Simulation summary

Task: estimate the hybrid DFT (HSE06) result for a (001) film of CsAuTe (about 14 Å thick).
Answer: theoretical lowest direct bandgap 1.881 eV

Task: estimate the SCAN+rVV10 result for monoclinic Hf8C3N2 [#12].
Answer: N(E) within ~0.4 eV of EF 0.375 states/eV per atom

Q: What does HISS give for the (110) monoclinic FeCo4Ge surface [#12] (12.6 Å thin film)?
A: The N(E) within ~0.2 eV of EF is 0.181 states/eV per atom, the electron spin polarization in an energy window around EF is 9.29 % and the maximum spin magnetic moment on a single atom is 3.266 Bohr magnetons.

Q: What does MEAM (force field) give for Ti4Co [I4/m] (remark: doubtful: it relaxed to a cell whose proportions differ from the given one's by over 8%)?
A: The bulk modulus B0 is 125 GPa.

Task: estimate the HSEsol result for the (11-20) surface of MgBe2P2 [P-3m1] (7.3 Å film).
Answer: VBM depth below vacuum 5.40 eV

Task: estimate the DFT (LDA) result for the (110) orthorhombic Rb2TeSe2 surface [#36] (6.3 Å thin film).
Answer: VBM depth below vacuum 3.56 eV

Q: What does DFT (r2SCAN) give for trigonal ScAgSe2 [#164]?
A: The cell parameter a is 3.899 Å and the unit-cell parameter c is 6.625 Å.

Task: estimate the hybrid DFT (HSE06) result for a zirconium-for-niobium substitution in cubic NbRuCo4 [#216] (substitution level 1/4).
Answer: N(E) within ~0.4 eV of EF 0.500 states/eV per atom, electron spin polarization in an energy window around EF -41.49 %, net spin magnetic moment per cell 35.69 Bohr magnetons and maximum spin magnetic moment on a single atom 2.159 Bohr magnetons

Q: What does DFT (r2SCAN) give for a tantalum-for-zirconium substitution (next to 12 Co, 1 Nb and 3 Zr) in rhombohedral Zr3NbCo8 [#160] (11.1% Ta-doped)?
A: The cell parameter a is 4.799 Å, the unit-cell parameter c is 23.50 Å, the average of the 16 shortest interatomic distances from the doping site is 2.824 Å and the volumetric strain based on volume per atom is -0.641 %.

Q: What does hybrid DFT (HSE06) give for the (010) monoclinic CaAuBiSe3 surface [#11] (8.1 Å thin film)?
A: The theoretical lowest direct bandgap is 1.831 eV.

Task: estimate the SOGGA result for Ag6TeO8 [R-3].
Answer: N(E) within ~0.4 eV of EF 0.363 states/eV per atom

Q: What does PET-MAD-S 1.6 (machine-learned potential) give for tetragonal Sr4Ca3 [#139] (remark: doubtful: it relaxed to a cell whose proportions differ from the given one's by over 8%)?
A: The bulk modulus B0 is 14 GPa.

When HgTe (F-43m) is measured, the band gap is 0 eV (a semimetal, at an unstated temperature).
Task: estimate the MS2 result for cinnabar HgTe.
Answer: theoretical largest gap near EF 0.840 eV and theoretical HOMO-LUMO gap 0.840 eV

Q: What does DFT-PBEsol give for a chromium-for-platinum substitution in pyrite PtN2 (substitution level 1/8) (remark: doubtful: the moment doesn't fit the electron count, so bands are partly filled on this k-mesh)?
A: The theoretical largest gap near EF is 0.696 eV and the theoretical HOMO-LUMO gap is 0.000 eV.

Q: What does DFT (r2SCAN) give for Ba substituting for Lu in scheelite-type LuVO4 [I41/a] (1 in 4)?
A: The net spin magnetic moment per cell is 1 Bohr magnetons and the maximum spin magnetic moment on a single atom is 0.267 Bohr magnetons.

Task: estimate the rev-vdW-DF2 result for HgSnBi2 [R-3m].
Answer: heat of formation 0.11 eV/atom